Computed values

Task: estimate the PBEsol result for Rb2FrI2Br (space group Cm, no. 8) (remark: without LO-TO splitting).
Answer: highest phonon wavenumber at q = 0 (without LO–TO splitting) 94 cm-1

Task: estimate the PBEsol result for Mg2Cd2STe3 (space group Cm) (at 1 GPa) (remark: doubtful).
Answer: orientationally averaged electronic relative permittivity ε_r,∞ 6.622 and mean long-wavelength refractive index 2.573

Task: estimate the r2SCAN+D3(BJ)-ATM result for Cd3MgSeS3 (space group R3m, no. 160).
Answer: directionally averaged hole effective mass (harmonic mean) 0.454 m0, max. Γ phonon freq. (computed cell) 334.6 cm-1 and energy of mixing ΔE_mix (reference states: MgCd3S4 and MgCd3Se4, both in space group P-43m) 4.490 meV atom⁻¹

Q: What does PET-OMAD-S (machine-learned potential) give for ZnHg2MgS4 (space group I-42m, no. 121)?
A: The shear modulus (VRH average) is 19.26 GPa, the aggregate Young's modulus Y (VRH) is 52.36 GPa, the elastic stiffness constant C11 is 78.30 GPa, the elastic stiffness constant C12 is 54.84 GPa, the elastic stiffness constant C13 is 54.49 GPa and the elastic stiffness constant C33 is 73.38 GPa.

Q: What does PBEsol+D3(BJ) give for Zn2BeSe2Te (space group P3m1, no. 156) (remark: doubtful: it includes the strain energy of another functional's geometry)?
A: The E_form is -0.51 eV per atom.

Q: What does r2SCAN give for Cd5S2Se2Te (space group R3m, no. 160)?
A: The E_form is -0.72 eV per atom.

Q: What does r2SCAN give for La2Mg3Ba (space group P4/mmm, no. 123) (-3% uniaxial strain along [110])?
A: The a is 3.993 Å, the c-axis length is 12.82 Å, the density is 3.965 g/cm3, the mean nearest-neighbour distance is 3.465 Å, the minimum first-shell distance around Mg is 3.396 Å and the d_max from Mg to its first coordination shell is 3.993 Å.

Task: estimate the LDA result for ScSb3Se6 (space group R3m, no. 160) (remark: doubtful: it includes the strain energy of another functional's geometry).
Answer: E_form -0.59 eV per atom

Task: estimate the PBEsol+D3(BJ)-ATM result for SnCs2Cl4IBr (space group I4mm, no. 107).
Answer: average electron effective mass 0.35 m0

Task: estimate the PBEsol result for ZnAg2GeTe4 (space group I-42m, no. 121).
Answer: V/N 29.7 Å³/atom

Q: What does PBEsol give for Zn2PbRbCsS4 (space group Cm, no. 8)?
A: The bulk modulus B_0 is 30 GPa.

Task: estimate the r2SCAN result for LuGdO4 (space group Cm).
Answer: E_form -3.20 eV per atom

Q: What does r2SCAN give for K6B2Sb3As (space group P1, no. 1)?
A: The ε(0) is 9.5.

Task: estimate the HSE06 result for cubic perovskite FeSrO3 (space group Pm-3m, no. 221) (-3% biaxial strain in the (110) plane) (remark: without LO-TO splitting).
Answer: highest phonon wavenumber at q = 0 (without LO–TO splitting) 618 cm-1
Experimentally, unstrained FeSrO3 (cubic perovskite, Pm-3m) has a highest zone-centre phonon of 559 cm⁻¹ (300 K, far-infrared ellipsometry).

Task: estimate the r2SCAN result for Sc2NiAs (space group Amm2) (-2% biaxial strain in the (001) plane).
Answer: mean density of states in a window of roughly ±0.2 eV centred on E_F 0.522 states/eV per atom, ⟨v_F⟩ 3.116 10⁵ m/s, E_strain 9.775 meV atom⁻¹ and average in-plane stress (σ_xx + σ_yy)/2 (tensile > 0) -4.580 GPa

Task: estimate the r2SCAN result for AgBa2As (space group R3m, no. 160) (on the lattice of Ba2AgP).
Answer: mean nearest-neighbour distance 3.291 Å and mean bond length between the As site and its 6 nearest neighbours 3.214 Å

Task: estimate the LDA result for AlB3P2Sb2 (space group Cmm2, no. 35) (at 6 GPa).
Answer: mean density of states in a window of roughly ±0.2 eV centred on E_F 0.042 states/eV per atom

Task: estimate the r2SCAN result for NiCoZrSi2 (space group I-4m2, no. 119) (remark: without LO-TO splitting).
Answer: highest phonon wavenumber at q = 0 (without LO–TO splitting) 496 cm-1

Q: What does PBEsol give for ordered Si0.75Ge0.25 (space group C2/m, no. 12)?
A: The density is 3.159 g/cm3, the mean nearest-neighbour distance is 2.358 Å, the a is 14.41 Å, the unit-cell parameter b is 3.864 Å, the c-axis length is 6.687 Å and the lattice angle β of the conventional cell is 117.6 °.

Q: What does GW (G0W0@HSE06) give for In2CdSiN4 (space group I-42m, no. 121) (at 10 GPa)?
A: The computed energy gap is 2.09 eV.

Task: estimate the optB88-vdW result for MoSi3C4 (space group P3m1).
Answer: mean density of states in a window of roughly ±0.2 eV centred on E_F 0.172 states/eV per atom

Task: estimate the r2SCAN result for InAl3P2Bi2 (space group Cmm2).
Answer: V/N 27.1 Å³/atom

Task: estimate the PBEsol+U result for VAlO4 (space group Cmcm, no. 63).
Answer: average electron effective mass 2.20 m0

Q: What does r2SCAN give for ZrTi4N4 (space group I4/m, no. 87) (-1.5% biaxial strain in the (001) plane)?
A: The a is 6.771 Å, the c-axis length is 4.255 Å, the density is 5.767 g/cm3, the mean nearest-neighbour distance is 2.058 Å, the minimum first-shell distance around Ti is 2.039 Å and the d_max from Ti to its first coordination shell is 2.128 Å.